Formula  Symmetry  Case  lab value  Method  Remark  Result
AlMnSi  Pnma  -  -  r2SCAN+rVV10  -  hole effective mass m_h* harmonically averaged over directions 1.136 m_e
Li4NCl  R-3m  -  -  WC  -  calculated bandgap energy 1.67 eV
Tl₆OSe₂  P3̄m1  -  -  MS2  doubtful: it includes the strain energy of another functional's geometry  formation energy -0.36 eV per atom
Be3Zn3S4Te2  P3m1  -0.75% biaxial strain in the (0001) plane  -  PET-OMat-S (machine-learned potential)  -  average volume per atom 19.8 Å³ per atom
Sr2Pt3LiSb4  P-4m2  -  -  HISS+SOC  -  calculated bandgap energy 0.00 eV
Ag2BrI  -  sheet  -  r²SCAN  -  calculated E_g (direct) 2.128 eV
C4HN5  P21/c  -  -  r2SCAN+D3(BJ)  -  shortest N–neighbor distance in the first coordination shell 1.023 angstrom; d_max from N to its first coordination shell 1.339 angstrom
Ni₂MnCo₃Fe₂  Cmmm  -  -  GGA-PBEsol  not the ground state  lowest optical phonon frequency at Γ (imaginary shown as negative) 152.6 cm^-1
Al₅Cu₃Ru  I4̄m2  ε_[100] = +2.4%, uniaxial  -  PET-OMat-S (machine-learned potential)  -  ΔE vs. the undeformed cell 1.862 meV atom⁻¹; stress along the uniaxial loading direction (positive for tension) 1.711 GPa
Ba4Cu2Au  P1  Cm order  -  optB88-vdW  doubtful: it includes the strain energy of another functional's geometry  energy per atom referenced to the C2/m atomic arrangement -6.760 meV atom⁻¹
C₁₄Cl₈S₂  P2₁/c  -  -  HSE06+D3  -  ρ 1.941 g/cm^3; average nearest-neighbor distance 1.520 angstrom; lattice constant a 12.37 angstrom; cell length b 8.800 angstrom; c-axis lattice parameter 8.391 angstrom; β (conventional cell) 104.9 °
CrCl₃  Pm3̄m  -  CrCl3 (R-3): saturation moment per atom = 0.72 μB (in a saturating field, magnetometry)  LAK  not the ground state  net magnetic moment μ 0.75 μ_B/atom